Computed values

When tetragonal ScZrTi2Bi2 intermetallic (I4mm, no. 107) is calculated with DFT-HSE06, the elastic constant C33 is 169.9 GPa, the elastic constant C44 is 54.66 GPa, the Poisson's ratio (Hill average) is 0.277, the longitudinal speed of sound in a polycrystal is 4.584 km/s, the transverse speed of sound in a polycrystal is 2.547 km/s and the elastic Debye temperature is 303.2 K.
When trigonal Ir2In3 intermetallic (P-3m1, no. 164) is calculated with DFT-PBEsol, the elastic constant C33 is 278.7 GPa, the elastic constant C44 is 49.02 GPa, the Drude plasma energy (mean over directions) is 5.317 eV, the Drude plasma energy (in the basal plane) is 5.787 eV, the Drude plasma energy (along c) is 4.224 eV and the resistivity times mean free path, ρλ (mean over directions) is 10.46 10⁻¹⁶ Ω m².
We ran r2SCAN+D3(BJ) on trigonal S5SeTaTi2 (P3m1, no. 156) and found that its elastic constant C33 is 43.63 GPa, its elastic constant C44 is 10.05 GPa and its Poisson's ratio (Hill average) is 0.257.
When trigonal zirconium palladium phosphide (ZrPd2P2) (P-3m1, no. 164) is calculated with DFT-HSE06, the elastic constant C33 is 214.9 GPa, the elastic constant C44 is 72.99 GPa, the Poisson's ratio (Hill average) is 0.335, the longitudinal speed of sound in a polycrystal is 5.629 km/s, the transverse speed of sound in a polycrystal is 2.804 km/s and the elastic Debye temperature is 369.1 K.
We ran DFT-PBEsol on tetragonal ordered AlP0.25As0.5Sb0.25 (I-4, no. 82) and found that its elastic constant C33 is 103.2 GPa, its elastic constant C44 is 48.55 GPa, its highest zone-centre vibration of the computed cell is 390.2 cm⁻¹, its Poisson's ratio (Hill average) is 0.272, its Vickers hardness (empirical estimate) is 5.679 GPa and its longitudinal speed of sound in a polycrystal is 5.769 km/s.
When trigonal S2TaTe2W (P3m1, no. 156) is calculated with rVV10, the elastic constant C33 is 53.46 GPa, the elastic constant C44 is 5.73 GPa and the Poisson's ratio (Hill average) is 0.295.
When hexagonal TiNiCuAl intermetallic (P6_3mc, no. 186) is calculated with DFT-PBEsol, the elastic constant C33 is 298.3 GPa, the elastic constant C44 is 58.61 GPa, the Poisson's ratio (Hill average) is 0.292, the longitudinal speed of sound in a polycrystal is 6.490 km/s, the transverse speed of sound in a polycrystal is 3.519 km/s and the elastic Debye temperature is 493.5 K.
We ran DFT-HSE06 on hexagonal HfCuAl intermetallic (P-6m2, no. 187) and found that its elastic constant C33 is 170.7 GPa, its elastic constant C44 is 95.91 GPa, its Poisson's ratio (Hill average) is 0.248, its longitudinal speed of sound in a polycrystal is 5.034 km/s, its transverse speed of sound in a polycrystal is 2.915 km/s and its elastic Debye temperature is 377.9 K.
We ran HSE03+SOC on NaLu2NbO6 (R3) and found that its elastic constant C33 is 157.8 GPa, its elastic constant C44 is 54.11 GPa, its Poisson's ratio (Hill average) is 0.270, its longitudinal speed of sound in a polycrystal is 5.170 km/s, its transverse speed of sound in a polycrystal is 2.900 km/s and its elastic Debye temperature is 406.0 K.
When tetragonal TiIrAl5 intermetallic (P4/mmm, no. 123) is calculated with DFT-HSE06, the elastic constant C33 is 237.4 GPa, the elastic constant C44 is 68.13 GPa, the Poisson's ratio (Hill average) is 0.265, the longitudinal speed of sound in a polycrystal is 6.370 km/s, the transverse speed of sound in a polycrystal is 3.602 km/s and the elastic Debye temperature is 472.1 K.
We ran DFT-PBEsol on trigonal cesium zinc gallium fluoride (CsZnGaF6) (P312, no. 149) and found that its elastic constant C33 is 44.46 GPa, its elastic constant C44 is 11.87 GPa, its Poisson's ratio (Hill average) is 0.330, its longitudinal speed of sound in a polycrystal is 3.725 km/s, its transverse speed of sound in a polycrystal is 1.877 km/s and its elastic Debye temperature is 241.4 K.
When rhombohedral silver calcium tin chloride (Ag2CaSnCl6) (R3, no. 146) is calculated with DFT-HSE06, the elastic constant C33 is 34.91 GPa, the elastic constant C44 is 7.66 GPa, the Poisson's ratio (Hill average) is 0.386, the longitudinal speed of sound in a polycrystal is 3.237 km/s, the transverse speed of sound in a polycrystal is 1.393 km/s and the elastic Debye temperature is 155.7 K.
When tetragonal CaPtAl3 intermetallic (I4mm, no. 107) is calculated with DFT-PBEsol, the elastic constant C33 is 139.1 GPa, the elastic constant C44 is 37.75 GPa, the Drude plasma energy (mean over directions) is 5.752 eV, the Drude plasma energy (in the basal plane) is 5.763 eV, the Drude plasma energy (along c) is 5.730 eV and the resistivity times mean free path, ρλ (mean over directions) is 11.74 10⁻¹⁶ Ω m².
We ran DFT-PBEsol on tetragonal H2I4KTl (I422, no. 97) and found that its elastic constant C33 is 14.33 GPa, its elastic constant C44 is 4.88 GPa, its Poisson's ratio (Hill average) is 0.294, its longitudinal speed of sound in a polycrystal is 2.128 km/s, its transverse speed of sound in a polycrystal is 1.149 km/s and its elastic Debye temperature is 119.8 K.
When trigonal silver telluride (Ag3Te2) (P-3m1, no. 164) is calculated with DFT-PBEsol, the elastic constant C33 is 96.52 GPa, the elastic constant C44 is 27.80 GPa, the Drude plasma energy (mean over directions) is 4.082 eV, the Drude plasma energy (in the basal plane) is 4.382 eV, the Drude plasma energy (along c) is 3.405 eV and the resistivity times mean free path, ρλ (mean over directions) is 20.97 10⁻¹⁶ Ω m².
When tetragonal beryllium silver tin telluride (BeAg2SnTe4) (I-42m, no. 121) is calculated with DFT-PBEsol, the elastic constant C33 is 67.04 GPa, the elastic constant C44 is 22.64 GPa, the highest zone-centre vibration of the computed cell is 461.7 cm⁻¹, the Poisson's ratio (Hill average) is 0.352, the longitudinal speed of sound in a polycrystal is 3.411 km/s and the transverse speed of sound in a polycrystal is 1.630 km/s.
When tetragonal vanadium copper arsenide (VCuAs) (P4/nmm, no. 129) is calculated with N12, the elastic constant C33 is 305.3 GPa, the elastic constant C44 is 11.29 GPa, the highest zone-centre vibration of the computed cell is 344.0 cm⁻¹, the Poisson's ratio (Hill average) is 0.394, the longitudinal speed of sound in a polycrystal is 4.912 km/s and the transverse speed of sound in a polycrystal is 2.056 km/s.
When tetragonal CaIr2PbSi (I4mm, no. 107) is calculated with DFT-HSE06, the elastic constant C33 is 128.3 GPa, the elastic constant C44 is 53.12 GPa, the Poisson's ratio (Hill average) is 0.251, the longitudinal speed of sound in a polycrystal is 4.085 km/s, the transverse speed of sound in a polycrystal is 2.357 km/s and the elastic Debye temperature is 288.6 K.
We ran DFT-HSE06 on tetragonal lutetium osmium silicide (LuOsSi3) (I4mm, no. 107) and found that its elastic constant C33 is 249.9 GPa, its elastic constant C44 is 61.16 GPa, its Poisson's ratio (Hill average) is 0.327, its longitudinal speed of sound in a polycrystal is 4.908 km/s, its transverse speed of sound in a polycrystal is 2.491 km/s and its elastic Debye temperature is 324.7 K.
When rhombohedral AsBr6CsLi2 (R-3, no. 148) is calculated with DFT-PBEsol, the elastic constant C33 is 21.57 GPa, the elastic constant C44 is 4.21 GPa, the Poisson's ratio (Hill average) is 0.279, the longitudinal speed of sound in a polycrystal is 2.535 km/s, the transverse speed of sound in a polycrystal is 1.403 km/s and the elastic Debye temperature is 145.1 K.
We ran DFT-PBEsol on tetragonal zirconium gold germanide (ZrAuGe2) (P4/nmm, no. 129) and found that its elastic constant C33 is 182.4 GPa, its elastic constant C44 is 64.36 GPa, its Poisson's ratio (Hill average) is 0.303, its longitudinal speed of sound in a polycrystal is 4.529 km/s, its transverse speed of sound in a polycrystal is 2.410 km/s and its elastic Debye temperature is 307.8 K.
We ran DFT-HSE06 on trigonal AlAs2Ga5Sb4 (P3m1, no. 156) and found that its elastic constant C33 is 122.3 GPa, its elastic constant C44 is 33.14 GPa, its Poisson's ratio (Hill average) is 0.238, its Vickers hardness (empirical estimate) is 5.551 GPa, its longitudinal speed of sound in a polycrystal is 4.541 km/s and its transverse speed of sound in a polycrystal is 2.661 km/s.
When tetragonal aluminum arsenide (AlAs) (P4_2/mnm, no. 136) is calculated with DFT-PBEsol, the elastic constant C33 is 134.0 GPa, the elastic constant C44 is 29.28 GPa, the Poisson's ratio (Hill average) is 0.343 and the Vickers hardness (empirical estimate) is 3.489 GPa. Experiment gives AlAs (F-43m) a Knoop hardness of 5 GPa. Experiment gives AlAs (zincblende, F-43m) a Poisson's ratio of 0.26.
When rhombohedral Cd2S5SeZn4 (R3m, no. 160) is calculated with DFT-PBEsol, the elastic constant C33 is 128.2 GPa, the elastic constant C44 is 21.62 GPa, the Poisson's ratio (Hill average) is 0.334, the longitudinal speed of sound in a polycrystal is 4.695 km/s, the transverse speed of sound in a polycrystal is 2.346 km/s and the elastic Debye temperature is 281.9 K.